DFT results

Measurements on Li2O (Fm-3m) find a volume of 8.22 Å³/atom (diffraction). According to r2SCAN meta-GGA, lithium oxide (Li2O) (space group #225) has a V/N of 8 A^3/atom.
At the r2SCAN+U level, Sr2CoSbO6 (space group #2) shows a formation energy from the elements of -2.3 eV atom⁻¹.
At the r2SCAN+rVV10 level, ilmenite-type magnesium metastannate (space group #148) shows a V/N of 11 A^3/atom.
According to PBEsol, the defect formed by adding 1 C and 2 H to silicon (geometry 434165) has an energy referenced to the starting point of -0.63 eV.